{"formula": "B3 BeS", "xc": "r²SCAN", "bulk modulus [GPa]": 98, "experimental value": "bulk modulus = 105 GPa"}
{"formula": "NdCF", "sg": "C2/m, No. 12", "xc": "rev-vdW-DF2", "volume [Å³/atom]": 15.4}
{"formula": "NiErSb2", "sg": "P4/nmm, No. 129", "xc": "r²SCAN", "remark": "4f moments left out", "net moment [μB/atom]": 0.00}
{"formula": "CoCs2SiO4", "sg": "Cmc21, No. 36", "xc": "r2SCAN+U", "lowest optical vibration at Γ [cm⁻¹]": 49}
{"formula": "Bi8Cu3La4", "sg": "P-42m, No. 111", "xc": "r2SCAN, for the best-conducting or the mean polarisation", "remark": "above a zero of ε1 at 1.74 eV that is too damped to count", "energy of the lowest plasmon for the best-conducting or the mean polarisation [eV]": 12.67}
{"formula": "Li2CdGeO4", "sg": "Pmn21", "xc": "G₀W₀@r2SCAN", "lifetime of electrons 15 eV above the conduction bottom by G0W0 [fs]": 3.19}
{"formula": "ZnSrBa", "sg": "P4/nmm, No. 129", "xc": "r²SCAN", "product of λ and the phonons' mean square energy in r2SCAN, with any correction for spin-orbit coupling [meV²]": 32, "logarithmic mean energy of the phonons that couple in r2SCAN, with any correction for spin-orbit coupling [meV]": 8.0}
{"formula": "Cu2VO7As", "sg": "Cc, No. 9", "xc": "r2SCAN+U", "calculated Kane energy of the transition across the least direct gap [eV]": 0.01, "calculated height of the onset of absorption above the band gap [eV]": 0.19, "birefringence at 589 nm": 0.337, "refractive index at 589 nm": 2.28}
{"formula": "Zr2Sc6N", "sg": "C2/c, No. 15", "xc": "r²SCAN", "density [g/cm³]": 3.97, "energy above competing phases [meV/atom]": 57, "cohesive energy [eV/atom]": 4.92, "states at Fermi level [per eV per atom]": 0.73}
{"formula": "GaV5C2", "sg": "Immm, No. 71", "case": "wavelength: 633, thickness: 10", "xc": "r2SCAN, for the best-conducting or the mean polarisation", "remark": "above a zero of ε1 at 1.08 eV that is too damped to count", "energy of the lowest plasmon for the best-conducting or the mean polarisation [eV]": 22.05}
{"formula": "Bi4CuLa2", "sg": "P-4m2, No. 115", "xc": "r²SCAN", "ratio of the second-greatest to the greatest of the three principal plasma energies": 1, "share of sunlight that a flat surface absorbs [%]": 44, "transmittance of daylight through a film 200 nm thick [%]": 0.00, "plasmonic quality −ε1/ε2 at 555 nm": 0.00, "reflectance at 555 nm [%]": 41, "contrast of the reflectance between polarisations at 555 nm [points]": 5}
{"formula": "PdPbF4", "sg": "I4/mcm, No. 140", "case": "(0 0 1) surface plane", "xc": "r²SCAN", "surface energy [J/m2]": 0.36}
{"formula": "AuSc3O", "sg": "I4/mcm, No. 140", "xc": "r2SCAN+rVV10", "net moment [μB/atom]": 0.00}
{"formula": "chalcopyrite GaLiTe2", "xc": "HSE06", "calculated least direct gap [eV]": 2.56, "experimental value": "band gap = 2.31 eV (chalcopyrite)"}
{"formula": "SnCoSi", "sg": "F-43m, No. 216", "xc": "r²SCAN", "volume [Å³/atom]": 15.9}
{"formula": "Ga2AlN3", "sg": "Cmc21", "xc": "r2SCAN+rVV10", "volume [Å³/atom]": 11.0}
{"formula": "RuSc5", "sg": "C2/m, No. 12", "xc": "r²SCAN", "volume [Å³/atom]": 22.2}
{"formula": "In2Zn5Te8", "sg": "I-4m2, No. 119", "xc": "HSE06", "least vertical distance from the electrons' band to the next, near its edge, in HSE06, up to 5 eV [eV]": 0.02}
{"formula": "Sn3Se4", "sg": "R-3m", "xc": "Boltzmann equation in r2SCAN+rVV10", "mean width of the phonons, as a share of their frequency, in r2SCAN at 300 K [%]": 2.3}
{"formula": "AlCd2AgSe2S2", "sg": "Cm, No. 8", "xc": "Boltzmann equation in r2SCAN+rVV10", "share of the lattice thermal conductivity that is tunnelling between modes at 300 K by the Boltzmann equation in r2SCAN [%]": 11.90, "ratio of the best direction's lattice thermal conductivity to the worst's at 300 K by the Boltzmann equation in r2SCAN": 2.03, "lattice thermal conductivity in its worst direction at 300 K by the Boltzmann equation in r2SCAN [W/(m K)]": 0.65, "mean width of the phonons, as a share of their frequency, at 300 K by the Boltzmann equation in r2SCAN [%]": 4.78, "mean lattice thermal conductivity at 300 K by the Boltzmann equation in r2SCAN [W/(m K)]": 0.93}
{"formula": "Mo3Te4", "sg": "R-3, No. 148", "xc": "r²SCAN", "calculated band gap [eV]": 0.00, "experimental value": "band gap = 0 eV (hR15, a metal, no gap)"}
{"formula": "Al2Ti3O", "sg": "P4132, No. 213", "case": "(2 2 1) surface plane", "xc": "r²SCAN", "surface energy [J/m2]": 2.01}
{"formula": "Zr2Ga3", "sg": "Fdd2", "case": "(331) surface", "xc": "r2SCAN+rVV10", "surface energy [J/m2]": 1.95}
{"formula": "ZrK2Te3", "sg": "P21/c, No. 14", "xc": "HSE06", "calculated least direct gap [eV]": 0.73}